First-principles data

Ti2SeS in P-3m1, trigonal, 4 + 4 superlattice / PBEsol / density of states within about 0.4 eV of the Fermi level 0.599 states/eV per atom
anti-CdI2-type Ta2C / r2SCAN / volume 13.8 Å³ per atom [experimental value: volume 13.77 Å³/atom (293 K, diffraction)]
SmOBr in P4/nmm, tetragonal / rev-vdW-DF2 / spin polarisation near the Fermi level 99.99 % / largest spin moment on one atom 5.042 μB
Cd3Hg3S4Se2 in P1, 2 + 2 superlattice / r2SCAN / volume 26.9 Å³ per atom